Calculations on ScCo2Ga3 (No. 63) with r2SCAN+rVV10 yield a V/N of 14.4 Å³/atom.
Experiment gives CuC2N3H2 (P-1) a volume of 10.84 Å³/atom (293 K, diffraction). With r2SCAN+rVV10, we obtain for CuC2N3H2 (No. 2) a V/N of 10.0 Å³/atom.
With r2SCAN+U, we obtain for MgNi2O3 (No. 71) a V/N of 9.2 Å³/atom.
Calculations on LiIn2I3 (No. 62) with DFT (r2SCAN) yield a V/N of 37.9 Å³/atom.